With DFT-r2SCAN, we obtain for Ho8NiCu8Pb7 (space group Fmm2) a formation energy of -0.41 eV per atom.
Calculations on Mn4GeP (space group Pnma) with DFT-r2SCAN yield a volume of 13.9 Å³ per atom.
With DFT-r2SCAN, we obtain for Ga2S3 (space group C2/c) a volume of 19.4 Å³ per atom. When Ga2S3 (Cc) is measured, the volume is 21.34 Å³/atom (294 K, diffraction).
Calculations on interstitial Mg in Hf3C2N (space group P-3m1) with DFT-r2SCAN yield a binding energy of one added Mg atom of -8.55 eV, a voltage for one added Mg atom of -4.27 V, a volume that one added Mg atom takes up of 18.9 Å³ and a change of the cell's net moment with one Mg atom added of 0.00 μB.
Calculations on hexagonal HfMn6Si6 (space group P6/mmm, hexagonal) with DFT-r2SCAN yield a density of 6.71 g/cm³, an energy above competing phases of 3 meV/atom, a cohesive energy of 4.56 eV/atom and a states at Fermi level of 0.21 per eV per atom.
With DFT-r2SCAN, we obtain for rhombohedral Sr9Ca17BeO27 (space group R3m, rhombohedral) a volume of 14.8 Å³ per atom.
Calculations on tetragonal Th5OsPt4 (space group I4/m, tetragonal) (compare: mixture) with RPBE yield a volume in RPBE of 26.36 Å³ per atom and a formation energy in RPBE of -1.055 eV per atom.
With r2SCAN0, we obtain for cubic perovskite BaZrO3 a calculated band gap of 5.88 eV. In experiments on it, the band gap is 5.0 eV (perovskite, powder, optical spectroscopy).
Calculations on tetragonal Hf24ZrSi7O64 (space group P-42m, tetragonal) with DFT-r2SCAN yield a density of 9.12 g/cm³, an energy above competing phases of 65 meV/atom and a cohesive energy of 7.49 eV/atom.
Calculations on a tetragonal CaCdSi2P4(101) slab (space group I-4, tetragonal) with r2SCAN+rVV10 (remark: perhaps lowered by a distortion) yield a surface energy of 0.82 J/m².
Calculations on hexagonal SrRh6Sb4 (space group P-6m2, hexagonal) with DFT-r2SCAN yield a bulk modulus of 154 GPa.
With DFT-r2SCAN, we obtain for orthorhombic TaW (space group Cmmm, orthorhombic) a magnetic moment of 0.00 μB per atom.